Computed values

Task: estimate the rSCAN result for tin dibromide in Pnma, No. 62 (+3% uniaxial strain along [001], other dimensions held).
Answer: calculated band gap 2.75 eV
In the lab, unstrained SnBr2 (Pnma) shows a band gap of 3.5 eV (single crystal, 300 K, optical absorption).

Task: estimate the TM result for AgIn5 in Cmmm, No. 65 (+1.6% biaxial strain in the (100) plane).
Answer: calculated band gap 0.00 eV